DFT results

orthorhombic Co$_{14}$FePt (Amm2, orthorhombic) / HSE06 / density of states within about 0.4 eV of the Fermi level: 0.232 states/eV per atom / spin polarisation near the Fermi level: 2.74 % / largest spin moment on one atom: 3.384 μB
tetragonal CaHgSi$_{2}$Zn (I$\bar{4}$m2, tetragonal) / MACE-MPA-0 (machine-learned potential) / volume: 20 Å³/atom
orthorhombic LaLuO$_{3}$ (lanthanum lutetium oxide) (Imma, orthorhombic) / MACE-MPA-0 (machine-learned potential) (remark: without LO-TO splitting) / highest zone-center phonon frequency: 631 cm-1
monoclinic K2Mn2STeSe (Cm) / PBEsol / largest spin moment on one atom: 4.241 μB
cubic Cs$_{2}$O$_{6}$RuSc (Fm$\bar{3}$m, cubic) / r2SCAN / density of states within about 0.2 eV of the Fermi level: 0.490 states/eV per atom / shear modulus (Hill average): 60.68 GPa / Young's modulus (Hill average): 157.7 GPa / elastic constant C11: 181.1 GPa / elastic constant C12: 105.9 GPa / elastic constant C44: 83.65 GPa
CdO (Fm-3m) / LDA / volume: 13 Å³/atom; vs measured: volume = 12.94 Å³/atom (diffraction)
tetragonal AlGa$_{4}$La$_{2}$Li$_{3}$ (P$\bar{4}$m2, tetragonal) / HSE06 / calculated band gap: 0.0 eV
36H-SiC (P3m1), +4.5% uniaxial strain along [0001], other dimensions held / EDIP (force field) / energy relative to the unstrained cell: 28.79 meV/atom / uniaxial stress, positive in tension: 19.41 GPa
GdPtAl4Ge2 (R-3m) / HSE06 / net magnetic moment: 0.9 μB/atom
monoclinic AuF$_{6}$P (C2/c, monoclinic) / LDA / mean electron effective mass: 0.86 m_e
rhombohedral Cl$_{2}$F$_{6}$Os (R$\bar{3}$, rhombohedral) / rev-vdW-DF2 (remark: doubtful: the average over energy may be far from the value at the Fermi level itself, and can even change the other way) / density of states within about 0.2 eV of the Fermi level: 0.846 states/eV per atom
monoclinic Al$_{7}$Ti$_{3}$ (C2/m, monoclinic) / r2SCAN / density of states within about 0.2 eV of the Fermi level: 0.443 states/eV per atom
monoclinic Ag$_{4}$CuNiSn$_{2}$ (Pm, monoclinic), uniaxially strained by +1% along [100], zero transverse strain / r2SCAN / density of states within about 0.2 eV of the Fermi level: 0.338 states/eV per atom
tetragonal AsCs$_{2}$Mg$_{4}$Rb$_{2}$Sb$_{3}$ (I4mm, tetragonal), constrained to the Cs$_{2}$K$_{2}$Mg$_{4}$Sb$_{3}$As lattice / PET-OMAD-S (machine-learned potential) / shear modulus (Hill average): 12.54 GPa / Young's modulus (Hill average): 31.89 GPa / elastic constant C11: 53.20 GPa / elastic constant C12: 8.11 GPa / elastic constant C13: 14.98 GPa / elastic constant C33: 30.58 GPa
trigonal Al$_{2}$Mn$_{6}$O (P$\bar{3}$m1, trigonal) / MACE-MPA-0 (machine-learned potential) (remark: without LO-TO splitting) / highest zone-center phonon frequency: 395 cm-1
rhombohedral Hg$_{3}$MgS$_{2}$Se$_{2}$ (R3m, rhombohedral) / LDA / volume: 26 Å³/atom
rhombohedral AlHfInMgO$_{6}$ (R3, rhombohedral) / WC (remark: doubtful: it includes the strain energy of another functional's geometry) / formation energy: -2.7 eV/atom
monoclinic GeSc$_{2}$Si$_{3}$ (Pm, monoclinic) / PET-OMat-S (machine-learned potential) / lowest optical phonon at the zone centre (negative if imaginary): 111.6 cm⁻¹
orthorhombic FeNi$_{2}$Ta (Amm2, orthorhombic) / EAM (force field) / lowest optical phonon at the zone centre (negative if imaginary): 94.29 cm⁻¹
orthorhombic C$_{4}$Ge$_{2}$Hf$_{3}$Sn$_{3}$ (Pmm2, orthorhombic) / PBEsol / formation energy: 0.2 eV/atom
TiFe2Al (P4/mmm), -1.5% biaxial strain in the (100) plane / vdW-DF2 / volume: 13 Å³/atom
ZnSnSb2 (I-42d), +3% uniaxial strain along [100] / r2SCAN+SOC / energy relative to the unstrained cell: 4.247 meV/atom / uniaxial stress, positive in tension: 1.486 GPa
cubic Br$_{6}$K$_{2}$Ta (Fm$\bar{3}$m, cubic), uniaxially strained by -1.2% along [110] / PBEsol / density of states within about 0.2 eV of the Fermi level: 0.847 states/eV per atom / energy relative to the unstrained cell: 0.321 meV/atom / uniaxial stress, positive in tension: -0.274 GPa
cubic CaCl$_{6}$In (Fm$\bar{3}$m, cubic) / PBEsol / volume: 35 Å³/atom
trigonal HfMg$_{4}$O$_{8}$Si (P3m1, trigonal) / r2SCAN / volume: 11 Å³/atom
Ti2Fe (I4/mmm) / EAM (force field) (remark: doubtful: it relaxed to a cell whose proportions differ from the given one's by over 8%; without LO-TO splitting) / highest zone-center phonon frequency: 297 cm-1
tetragonal CoCuTi (I4mm, tetragonal), (001)-plane biaxial strain: +2.4% / r2SCAN-L / net magnetic moment: 0.2 μB/atom
NaFe2BiO6 (R3), spins alternating (0001) planes / r2SCAN / volume: 11 Å³/atom
trigonal Ag$_{2}$AuSn (P3m1, trigonal), constrained to the Ag$_{2}$CuSn lattice / LAK / density of states within about 0.2 eV of the Fermi level: 0.333 states/eV per atom
NaAg2PCl6 (R3) / r2SCAN+D3(BJ) / mean distance to the nearest neighbour: 2.335 Å / mean distance from the Na site to its 3 nearest neighbours: 2.637 Å
monoclinic Cl$_{2}$FeH$_{4}$O$_{2}$ (C2/m, monoclinic) / vdW-DF-cx / net magnetic moment: 0.4 μB/atom; vs measured: saturation moment per atom = 0.4722 μB (in a saturating field, 4 K, static-field magnetization)
Ca4Zr3O10 (I4/mmm) / RS-DDH / onset of strong absorption (10 per μm): 6.578 eV / reflectance at 589 nm: 9.691 % / refractive index at 589 nm: 1.904 / extinction coefficient at 589 nm: 0.000 / refractive index at 193 nm: 2.520 / extinction coefficient at 193 nm: 0.070